[r2SCAN] amorphous InGaZnO4 (cooled at 270 K/ps), O atom (bonded to 1 In, 1 Ga and 1 Zn; 3.34 Å from the defect) at an O vacancy (charge 0; the missing O was bonded to 2 In and 1 Ga; nearest metals Ga at 1.7 Å, In at 2.0 Å, In at 2.5 Å, Zn at 2.9 Å and In at 3.0 Å) (remark: such values missed their lab check; a learned potential made the glass): NQCC C_Q for ¹⁷O = 4.29 MHz, EFG asymmetry parameter η = 0.66
[r2SCAN+rVV10//rev-vdW-DF2] elementary step HCN* → CH* + N* at the Al/Sc-terminated (111) surface of Al₃Sc (remark: not checked against measurements): reaction energy for separately adsorbed reactants and products = -0.58 eV
[scalar-relativistic r2SCAN] isolated neutral Se–Sr atom pair, most stable electronic state found, E = 0 for the dissociated atoms (remark: not checked against measurements): interatomic potential at 1.3 Å = 51.57 eV, interatomic potential at 1.4 Å = 35.17 eV, interatomic potential at 1.5 Å = 23.67 eV, interatomic potential at 1.6 Å = 15.73 eV, interatomic potential at 1.8 Å = 5.568 eV, interatomic potential at 2 Å = 0.164 eV
[scalar-relativistic r2SCAN] isolated neutral Li–Xe atom pair, Li → Xe (at rest), vs. E_lab, classical scattering on the repulsive part of V(r), lowest state found (remark: not checked against measurements): S_n(E = 105 eV) = 25.3 eV Å², S_n(E = 316 eV) = 38.2 eV Å², S_n(E = 1053 eV) = 52.4 eV Å², S_n(E = 3159 eV) = 62.0 eV Å²
[ωB97M-V//ωB97X-D3(BJ)] gas-phase dissociation HfCl(OEt)⁻ → HfCl⁻ + OEt (remark: not checked against measurements; a structure keeps a stray imaginary mode): 0 K dissociation energy = 5.64 eV
[ωB97M-V without VV10//ωB97X-D3(BJ)] gaseous Zn(NEt2)2, name: bis(diethylamido)zinc (remark: not checked against measurements): static electronic polarizability (α_xx + α_yy + α_zz)/3 = 21.7 Å³
[HSE06 ΔSCF on r2SCAN geometries] B4 zinc monoxide, Al_Zn-Mg_Zn, charge +1, atom: O with 1 Al at 1.79 Å, 1 Mg at 2.01 Å and 2 Zn at 2.05 Å, 1.8 Å from the defect (remark: such values missed their lab check): O 1s core-level binding energy shift from the defect-free crystal = 1.10 eV
[RPBE ΔSCF on r2SCAN+rVV10 geometries] pristine ruthenium (0001) substrate, surface Ru atom (bonded to 9 Ru, and to Cl of the adsorbate; level with the adsorbate-free surface's top heavy atom; one of 9 alike) beside reacted PCl3 (split into P (on Ru) and 3 × Cl (on Ru)), adsorption density 0.99 nm⁻² (remark: its lab check passed, but had no case like this; other products may be lower): Ru 3d5/2 core-level binding energy (CLBE, Fermi-level reference, aligned to one measured peak) = 279.79 eV, Ru 3d5/2 binding energy shift relative to the substrate peak = -0.21 eV
[r2SCAN] silicon-doped P6₃mc GaN with 2.08% substitution on the gallium sublattice (9.2×10²⁰ dopant atoms/cm³), neutral dopants on a regular lattice, r2SCAN cell of the dopant-free crystal, SOC off (remark: not checked against measurements): Fermi energy measured from the bottom of the conduction band in the dopant-free host with as many added electrons and a uniform neutralizing background = 1.177 eV
[HISS + transition-state theory with a kT/h prefactor] N vacancy near the interface of Si₃N₄ deposited on the polar faces of Al₀.₂₅Ga₀.₇₅N, 5.9 Å into the Al0.25Ga0.75N from interface 2, the N face, (000-1), of Al0.25Ga0.75N against Si3N4, total charge +2, reaction: H in the N vacancy → the vacancy + H on a nearby anion (remark: one path at one site in one model; not checked against measurements): base-10 logarithm of the zero-point-corrected forward rate in s⁻¹ at 125 °C = -19.1, base-10 logarithm of the zero-point-corrected forward rate in s⁻¹ at 400 °C = -5.8, common logarithm of the zero-point-corrected back-reaction rate in s⁻¹ at 125 °C = -12.2, common logarithm of the zero-point-corrected back-reaction rate in s⁻¹ at 400 °C = -1.7
[r2SCAN+rVV10] clean TiN(100) surface after uptake of 1.4 H atoms/nm², 0.71 nm² surface cell: number of broken back bonds per cell = 0.0
[r2SCAN] TaReSi (Ima2), cell edges c, a, b in order of increasing length: lattice parameter a = 6.971 Å, unit-cell parameter b = 11.512 Å, lattice constant c = 6.673 Å; vs experimental value: a = 6.972, b = 11.574, c = 6.657 Å (orthorhombic TiFeSi type, 300 K, powder XRD, on the paper's own axes)
[ωB97M-V/SMD//B3LYP-D4] intermediate in the aqueous cleavage of the Si-Ge bond of SiH2(GeH3)-GeH3 (a cluster model of SiGe) by water (helped by NH3), 3 further explicit waters, etchant at 1 mol/L, direct path with no adduct; at this point: with the bond broken and a new group on the center: partial charge on the central Si from IAO population analysis = 0.88 e, IAO charge on the leaving Ge = -0.37 e, Si-O WBO (newly formed bond) = 0.74
[PBE0-D3(BJ)//ωB97X-D3(BJ)] gas-phase ion-pair formation e⁻ + NiH(dmap) → NiH⁻ + dmap⁺ (rearranged) + e⁻, dmap: 1-dimethylamino-2-propoxo (remark: not checked against measurements; a ground state's spin is unsure): 0 K thermochemical limit for the reaction = 8.04 eV
[r2SCAN ΔSCF on r2SCAN+rVV10 geometries] hydroxylated anatase TiO2(001), with 4.7 terminal OH per nm², Si atom (bonded to N and 3 C) of intact adsorbed SiMe3(NMe2), coverage 0.78 per nm² (remark: not checked against measurements; the real surface's full reconstruction is left out; at best metastable, as a reacted form is lower): ΔBE(Si 2p3/2) vs. Si bonded to N and 3 C in Me3SiNMe2(g) = 0.06 eV, initial-state part of the Si 2p3/2 shift (relative to Si bonded to N and 3 C in gaseous SiMe3(NMe2)) = 1.18 eV, final-state (screening) part of the Si 2p3/2 shift (relative to Si bonded to N and 3 C in gaseous SiMe3(NMe2)) = -1.12 eV
[HSE06] rock-salt lutetium monobismuthide, r2SCAN-optimized geometry (remark: without dispersion, so weakly bound layers or chains may lie too far apart): areal ballistic conductance for transport normal to the (001) plane = 0.0907 ×10¹⁵ S/m², areal ballistic conductance for transport normal to the (110) plane = 0.0933 ×10¹⁵ S/m², areal ballistic conductance for transport normal to the (111) plane = 0.0951 ×10¹⁵ S/m²
[r2SCAN] amorphous 1:2:1 indium-gallium-zinc oxide, O atom (bonded to 2 In and 1 Ga; 2.65 Å from the defect) at an O vacancy holding one H (charge +1; as H on metal; the missing O was bonded to 3 Ga; nearest metals Ga at 1.9 Å, Ga at 2.3 Å, Ga at 2.3 Å, Zn at 2.5 Å and Ga at 3.4 Å) (remark: such values missed their lab check; a learned potential made the glass): NQCC C_Q for ¹⁷O = 5.34 MHz, EFG asymmetry parameter η = 0.63
[r2SCAN] amorphous 2:1:1 indium-gallium-zinc oxide, In atom (bonded to 5 O; 3.99 Å from the defect) at an O vacancy holding one H (charge -1; as H on metal; the missing O was bonded to 3 In and 1 Zn; nearest metals In at 2.0 Å, In at 2.1 Å, Zn at 2.3 Å, In at 2.5 Å and Zn at 3.3 Å) (remark: not checked against measurements; a learned potential made the glass; it may ionize in a larger cell; metals trap two of the electrons, and in HSE06 such forms are almost never as stable as charge +1; includes a lasting rearrangement of the glass; without the cell's charged background, about 0.2 eV higher per unit of positive charge; with the core hole its sign may differ): initial-state In 1s core-level binding energy shift relative to the In average in the defect-free film = 0.04 eV, initial-state contribution to the In 1s binding energy shift, referenced to the same atom with no defect present = -0.03 eV
[binary-encounter-Bethe (BEB) theory on Hartree-Fock orbitals with an ωB97M-V threshold] gaseous B(SiCl3)Cl2, name: dichloro(trichlorosilyl)borane (remark: not checked against measurements): maximum total EI cross section = 18.6 Å², E(σ_max) for electron-impact ionization = 72 eV
[scalar-relativistic r2SCAN] isolated neutral Fe–Se atom pair, energies in the center-of-mass system, collision at zero impact parameter, lowest state found (remark: not checked against measurements): internuclear separation at closest approach for E = 1000 eV = 0.557 Å, internuclear separation at closest approach for E = 3000 eV = 0.3896 Å
[transition-state theory on optB88-vdW//r2SCAN+rVV10] clean (110) surface of molybdenum, reaction MoO2(acac)2 → MoO(acac)2* + O* (MoO2(acac)2 = bis(acetylacetonato)dioxomolybdenum) at a full inhibitor layer of acetylacetone (enol) (bound by Hacac → C5H7O2* + ½ H2; 3.3 per nm²), surface cell area 1.54 nm², p = 10 Pa (remark: not checked against measurements; from a constrained structure, not a true saddle; the inhibitors move aside, over an unknown barrier; the top may be a constrained point on the way into the layer; with estimated vibrations): Arrhenius activation energy of the surface reaction starting from the adsorbed state at 250 °C = 1.29 eV, log10 of the rate constant from the adsorbed state in s⁻¹ at 250 °C = -0.4, log10 of the reverse rate constant in s⁻¹ at 250 °C = 8.0, log10 of the site-normalized forward reaction rate in s⁻¹ at 250 °C, treating the reaction as irreversible = -5.4
[r2SCAN+rVV10] NF₃ on clean monoclinic ZrO₂(1̄11), molecularly adsorbed at 0.75 per nm² (remark: at best metastable, as a reacted form is lower in r2SCAN+rVV10): adsorbate net charge from Bader analysis = -0.01 e, E_vac(after adsorption) − E_vac(before adsorption) = -0.17 eV
[HSE06 on r2SCAN geometries] interstitial Li in amorphous Al₂SiO₅, q = 0, ensemble mean over amorphous models, lowest-energy site in each (remark: not checked against measurements; a learned potential made the glass; charge or spin leaves the guest in some cells; an electronic state is unsure): solution energy relative to an isolated Li atom = -1.78 eV
[scalar-relativistic LDA] isolated neutral Sc–Xe atom pair, most stable electronic state found, E = 0 for the dissociated atoms (remark: not checked against measurements): interatomic potential at 3.25 Å = -0.049 eV, interatomic potential at 3.5 Å = -0.072 eV, interatomic potential at 3.75 Å = -0.080 eV